gray antimony (Sb), under uniaxial strain of +1% in the [11-20] direction
functional: GGA-PBEsol
computed band gap E_g: 0.00 eV
lab value: unstrained Sb (amorphous): band gap = 0.1 eV

YScInN3 [P3m1, no. 156]
functional: GGA-PBE
remark: doubtful
hole effective mass (harmonic mean over directions): 0.430 m_0

RuMoSi4 [P4/mmm, no. 123]
functional: r²SCAN
atomic volume: 15.0 Å³/atom

Sn3SSe5 [P3m1, no. 156]
functional: rev-vdW-DF2
conduction-band effective mass: 0.28 m_0

BaMgC2O6 [R-3c]
functional: LDA
formation energy per atom: -2.47 eV/atom
lab value: formation enthalpy = -2351 kJ/mol (298.15 K, temperature dependence of the solubility product)

BiVBr6, two-dimensional (2D) nanosheet, uniaxially strained by +3% along a shortest lattice vector
functional: WC
max. atomic spin moment m_s: 1.856 μB

CuInO2 [P4mm, no. 99]
functional: PBE+D3(BJ)
atomic volume: 12.1 Å³/atom
lab value: CuInO2 (R-3m): volume = 13.60 Å³/atom (diffraction)

MnFeCoSn [F-43m], -1.5% uniaxial strain along [110]
functional: GGA-PBEsol
ρ: 9.467 g/cm3
mean distance to the closest neighbouring atom: 2.529 Å
shortest Mn–neighbor distance in the first coordination shell: 2.526 Å
maximum first-shell Mn–neighbour separation r_max: 2.559 Å
average strain perpendicular to the loading direction: 0.504 %

Ca2AuN [Fm-3m, no. 225]
functional: LAK
formation energy per atom: -0.33 eV/atom

A15 Ta3Au
functional: r²SCAN
computed band gap E_g: 0.00 eV
lab value: band gap = 0 eV (A15, a metal, no gap)

LiF2H [R-3m], +1% biaxial strain in the (0001) plane
functional: PET-OMat-S (machine-learned potential)
energy difference ΔE with respect to the unstrained lattice: 0.396 meV atom⁻¹
mean in-plane normal stress in the tension-positive convention: 0.678 GPa

InTe [Fm-3m]
functional: GGA-PBE
remark: without LO-TO splitting
highest Γ-point phonon frequency: 78 cm⁻¹

Pt3Pd5 [Cmm2], +2% biaxial strain in the (001) plane
functional: GGA-PBE
DOS within ~0.2 eV of E_F: 1.960 states/eV per atom

AlGaB2N4 [Amm2], +1% uniaxial strain along [001]
functional: MACE-MPA-0 (machine-learned potential)
energy difference ΔE with respect to the unstrained lattice: 0.704 meV atom⁻¹
applied uniaxial stress (σ > 0 for tension): 2.723 GPa

hcp Pt [P63/mmc, no. 194]
functional: optB86b-vdW
lowest zone-center optical phonon frequency (negative if imaginary): -25.15 cm⁻¹

In2PAs [P3m1]
functional: GGA-PBE
atomic volume: 28.0 Å³/atom